First-principles data

Calculations on CuAu-ordered AlGaAs2 (P-4m2) with PET-OMAD-S (machine-learned potential) yield an incompressibility of 65 GPa.

With PET-OMAD-S (machine-learned potential), we obtain for TiCu2Al (Fm-3m) (at 4 GPa) an incompressibility of 150 GPa.

Calculations on ferroelectric sodium nitrite (sheared by +2.25% between the [010] and [100] axes) with PBEsol yield an incompressibility of 27 GPa. When unstrained NaNO2 (Imm2) is measured, the bulk modulus is 21.9 GPa (single crystal, X-ray diffraction in a diamond anvil cell).

With PBEsol, we obtain for AlBNAs (R3m, #160) (-1% isotropic strain within the (0001) plane) an incompressibility of 164 GPa.